{"compound": "Sr3MgO", "space_group": "Pm-3m", "method": "vdW-DF2", "incompressibility [GPa]": 32}
{"compound": "hcp Ni", "space_group": "P63/mmc", "system": "-3% biaxial strain in the (10-10) plane", "method": "r²SCAN", "density of states within about 0.2 eV of the Fermi energy [states/eV per atom]": 1.871, "mean magnitude of the group velocity on the Fermi surface [10⁵ m/s]": 2.118, "spin polarization near the Fermi level [%]": -85.02, "maximum site-projected spin moment [Bohr magnetons]": 0.734, "strain energy per atom [meV per atom]": 26.00, "average in-plane stress (tensile positive) [GPa]": -11.62, "experiment": "unstrained Ni (Fm-3m): ordered moment = 0.62 μB (for Ni, neutron scattering)"}
{"compound": "C23H12F3NO6Te4", "space_group": "P-1", "method": "MS-B86bl", "remark": "doubtful: it includes the strain energy of another functional's geometry", "formation enthalpy [eV atom⁻¹]": -0.2}
{"compound": "Ta2Nb2CrN5", "space_group": "P-6m2", "method": "PET-OMat-S (machine-learned potential)", "formation enthalpy [eV atom⁻¹]": -1.0}
{"compound": "CaAu4P2", "space_group": "R-3m", "method": "PET-MAD-S 1.6 (machine-learned potential)", "Hill shear modulus [GPa]": 19.47, "E_Hill [GPa]": 54.18, "second-order elastic constant C11 [GPa]": 134.5, "second-order elastic constant C12 [GPa]": 96.74, "second-order elastic constant C13 [GPa]": 53.16, "second-order elastic constant C33 [GPa]": 99.56}
{"compound": "Co2NiIr2Al5", "space_group": "P-1", "method": "GGA-PBEsol", "formation enthalpy [eV atom⁻¹]": -0.7}
{"compound": "BaSb", "space_group": "P-62m", "method": "GGA-PBEsol", "Hill shear modulus [GPa]": 14.41, "E_Hill [GPa]": 37.48, "second-order elastic constant C11 [GPa]": 48.57, "second-order elastic constant C12 [GPa]": 27.37, "second-order elastic constant C13 [GPa]": 21.61, "second-order elastic constant C33 [GPa]": 44.19}
{"compound": "TiWS3Se", "space_group": "P3m1", "method": "optB86b-vdW", "density of states within about 0.4 eV of the Fermi energy [states/eV per atom]": 0.286}
{"compound": "SrPbW2S8", "space_group": "I-4", "method": "AK13", "remark": "doubtful", "directional harmonic mean hole mass ⟨1/mh*⟩⁻¹ [m₀]": 1.748}
{"compound": "MgY2Ni4Si3", "space_group": "P-4m2", "system": "+1.5% biaxial (110) strain at constant perpendicular cell length", "method": "rMGGAC", "remark": "doubtful: the run may have ended in a false, metastable or unconverged electronic or spin state", "density of states within about 0.2 eV of the Fermi energy [states/eV per atom]": 0.642}
{"compound": "Ta6VRu", "space_group": "I4/mmm", "method": "SCAN+rVV10", "density of states within about 0.2 eV of the Fermi energy [states/eV per atom]": 0.931}
{"compound": "FeIn4", "space_group": "Im-3m", "method": "HSEsol", "calculated E_gap [eV]": 0.0}